Simulation summary

rev-vdW-DF2 gives trigonal Ca2CN2H2 (P-3m1) (on the lattice of Sr2CN2H2) a hole mass (harmonic mean over directions) of 1.427 m_e.

HSE06 predicts that monoclinic dipotassium pentaselenide (K2Se5) (C2/m) (at 4 GPa) has a lattice constant a of 10.21 Å, a lattice constant b of 7.913 Å, a lattice constant c of 4.951 Å, a density of 4.395 g/cm³, a mean distance to the nearest neighbour of 2.639 Å and a shortest distance from Se to its first shell of neighbours of 2.354 Å.

PBE0 gives tetragonal strontium zirconium trioxide (I4/mcm) a calculated band gap of 6.03 eV.

GFN1-xTB (tight binding) gives Al8P2As4BiSb (I-42m) a volume of 23.6 Å³ per atom.

PBE gives tetragonal BaFe2As2 (I4/mmm) a calculated gap between filled and empty bands at the mesh's k-points, which can be wider than the band gap (0 if under 0.1 eV) of 0.00 eV.

r2SCAN gives InAlSe2 (I-42d) (at 2 GPa) a hole mass (harmonic mean over directions) of 0.427 m_e.

PET-OMat-S (machine-learned potential) predicts that YCoIn5 (P4/mmm) (+1.6% uniaxial strain along [001]) has a volume of 22.7 Å³ per atom.

PET-OMat-S (machine-learned potential) predicts that rutile-type palladium difluoride (P4_2/mnm) (remark: doubtful: it relaxed to a cell whose proportions differ from the given one's by over 8%) has a volume of 14.4 Å³ per atom. Measurements on PdF2 (P42/mnm) find a volume of 13.87 Å³/atom (diffraction).

PBEsol predicts that orthorhombic Mg3O8P2 (Cmce) (-2% biaxial strain in the (001) plane) has a calculated smallest direct gap of 5.576 eV.

r²SCAN+SOC gives cubic BaCrF6 (Fm-3m) a net moment of 0.25 μB per atom.

rSCAN predicts that tetragonal Pb2S3SeSn2 (I4/mmm) (on the lattice of Ca2Sn2SeS3) has a calculated band gap of 0.00 eV.

LDA predicts that orthorhombic PtSi2Zr2 (Immm) has a density of states within about 0.2 eV of the Fermi level of 0.563 states/eV per atom.

rMS-RPBEl gives monoclinic Hf4PdPt3 (Pm) a density of states within about 0.2 eV of the Fermi level of 0.495 states/eV per atom.

rVV10 predicts that monoclinic S2Se2SnTi (Cm) has an energy of formation of -0.77 eV per atom.

PBEsol gives LiAgC2N2 (R-3m) an energy of formation of 0.07 eV per atom.

DD-r²SCANH predicts that rhombohedral O6Si2SrZn (R-3) has a calculated smallest direct gap of 7.613 eV.